Simulation summary

Ge2 Ni1 Y1 Zn1 (I-4m2, #119) by HSE -> computed band gap 0.00 eV
Au4 Hf1 Si1 (Cmmm, #65) by PBEsol+SOC -> computed band gap 0.00 eV
Sr3Ca2Bi2O2 (P-4m2) by MS2 -> computed band gap 0.73 eV
Br4 Ga1 In2 Na1 (P2/m, #10) by OFR2 -> computed band gap 1.06 eV
TiP-type ZrAs (P63/mmc, #194), +3.6% shear strain between [11-20] and [0001] by WC -> computed band gap 0.00 eV [measured: unstrained ZrAs (P63/mmc): band gap = 0 eV (metallic, no gap)]
ordered GaTe0.125Se0.875 (P3m1, #156) by r2SCAN+D3(BJ) -> computed band gap 1.07 eV
Cd4HgSSe4 (R3m) by r2SCAN+SOC -> computed band gap 0.40 eV
La1 Si2 Sr1 (Pmc21, #26) by HSE -> computed band gap 0.00 eV
Al2 Ga1 Mo1 Sc2 (C2/m, #12), +5.4% shear strain between [010] and [100] by HSE -> computed band gap 0.00 eV
Ga2Al2AsBi3 (P3m1) by r2SCAN+SOC -> computed band gap 0.00 eV
Ca1 Cu2 Pd1 (R3m, #160) by HSE -> computed band gap 0.00 eV
LaNiO2 (P4/mmm), -3% biaxial strain in the (100) plane, other dimensions held by PBEsol+DMFT -> computed band gap 0.00 eV
Bi2 S1 Sc3 (C2/m, #12) by WC -> computed band gap 0.00 eV
As1 Ti1 Zr1 (I4/mmm, #139), at 10 GPa by AM05 -> computed band gap 0.00 eV
Cd1 S3 Te2 Zn4 (R3m, #160), at 1 GPa by GW (G0W0@r2SCAN) -> computed band gap 1.51 eV
CaCdZn2S4 (Amm2), -0.75% uniaxial strain along [100] by r2SCAN+D4 -> computed band gap 2.16 eV